SbP2 [P2/m] by r2SCAN+rVV10 -> mean atomic volume 24.1 Å³ per atom
Ac3AsSe3 [R3c] by r²SCAN -> mean atomic volume 30.0 Å³ per atom
farringtonite magnesium phosphate [P2_1/c] by r²SCAN -> net magnetic moment μ 0.00 μB per atom
PdRb2Cs2Te2Cl2 [Cmmm], wavelength: 450, thickness: 1000, diameter: 30, bias: 2, gap: HSE06, bands: semilocal by HSE06, with r2SCAN's spin-orbit correction -> calculated photodiode band gap 1.08 eV
Al3Au2Si [Pn-3m] by r²SCAN -> formation energy from the elements -0.30 eV/atom
ordered Mg0.5Cd0.5S [R32] by HSE -> calculated electronic band gap 3.08 eV
Sc2Cu2O5 [Pna2_1], (110) face by the study of adsorption in HSE06 (starting from r2SCAN's structures) -> OH adsorption energy (HSE06) 0.49 eV
ZrAlSi [Cmcm], (151) surface by r²SCAN -> specific surface energy 1.37 J/m^2
chalcopyrite MgGeSb2, (001) face by r2SCAN+rVV10 (remark: may be polar) -> specific surface energy 0.75 J/m^2
Ca2As2O7 (calcium pyroarsenate) [P4_12_12] by r²SCAN -> ε_STH − ε_VBM 2.26 eV, STH binding energy 0.89 eV, depth of the small hole polaron state localised on oxygen 2.26 eV
CaSi4O9 [C2], (100) face by r²SCAN -> valence band maximum below the vacuum level 6.93 eV
Cu2Li4SbAsS8 [P1], (1-10) face by r²SCAN -> specific surface energy 0.25 J/m^2
GaZn2CuTe4 [I-42m] by DD-RSH-CAM with spin-orbit coupling -> calculated electronic band gap 1.82 eV
Pd2Ni13 [P-1], (-111) face by r²SCAN -> specific surface energy 2.10 J/m^2
KPtGa6 [P4/mmm], (101) surface by GGA-PBEsol -> specific surface energy 0.76 J/m^2
Mo3Ge6H [C2], no spin by r²SCAN -> density ρ 8.53 g cm⁻³, cohesive energy (E_coh) 4.14 eV/atom, DOS at the Fermi level 0.432 per eV per atom
ordered GaSb0.5P0.5 [I-42d] by HSE -> calculated minimum direct band gap 1.58 eV, bandgap calculated with spin–orbit coupling (SOC) 1.46 eV, density ρ 5.01 g cm⁻³, energy above the convex hull of competing phases 39 meV atom⁻¹
GaRuCoV [F-43m] by r²SCAN -> maximum on-site magnetic moment 1.43 μB, spontaneous magnetization 0.00 T, spin polarization ratio at the Fermi energy (absolute value) 0.00 %, FM stabilisation energy against the most favourable competing order -43 meV per magnetic atom; vs experiment: GaRuCoV (alloy, Pm-3m): saturation moment per atom = 0.21 μB (5 K, VSM magnetisation isotherm up to 40 kOe)
W7MnSr23NaN32 [Cm] by r2SCANh -> bandgap calculated with spin–orbit coupling (SOC) 2.02 eV, density ρ 5.26 g cm⁻³, energy above the convex hull of competing phases 75 meV atom⁻¹
Nb3Ag2S6 [Cmc2_1] by r²SCAN -> shear modulus 33 GPa, E 88 GPa
Mg3AsN [P6_3/mmc] by r²SCAN -> formation energy from the elements -0.81 eV/atom
ordered Sn0.75Ge0.25O2 [C2/c] by HSE -> calculated minimum direct band gap 3.23 eV, bandgap calculated with spin–orbit coupling (SOC) 3.23 eV
BeZnTe2 [I-42d] by r2SCAN+rVV10 -> density ρ 5.46 g cm⁻³, energy above the convex hull of competing phases 6 meV atom⁻¹, cohesive energy (E_coh) 3.14 eV/atom
YTlTeSe [R3m] by HSE -> calculated electronic band gap 1.40 eV
Al31ZnAs31Po [R3m] by r2SCANh -> energy above the convex hull of competing phases 13 meV atom⁻¹
Ca2Rb3SbO6 [C2/m], (20-1) face by r²SCAN -> specific surface energy 0.66 J/m^2
Cr2Hf2C3 [C2/m], neutral C monovacancy, C-rich limit by r²SCAN -> E_form 1.96 eV
Pt4Tc [R-3m] by r²SCAN -> bulk modulus B_0 281 GPa
HfCuCsSe3 [P2_1/m] by r2SCAN+rVV10 -> shear modulus 22 GPa, E 54 GPa
Ta2AgNaO6 [C2/m], (110) face by r²SCAN -> valence band maximum below the vacuum level 6.58 eV
Hf2Zr5B4N4 [R-3m], (01-18) surface by GGA-PBEsol -> vacuum work function 3.35 eV
Ni2P (dinickel phosphide) [P-62m], (11-21) face by RPBE -> energy of hydrogen adsorption with the revised Perdew–Burke–Ernzerhof (RPBE) functional -0.33 eV, OH adsorption energy using the revised PBE functional of Hammer, Hansen and Nørskov 0.00 eV, DFT-RPBE adsorption energy of atomic hydrogen minus that of OH -0.33 eV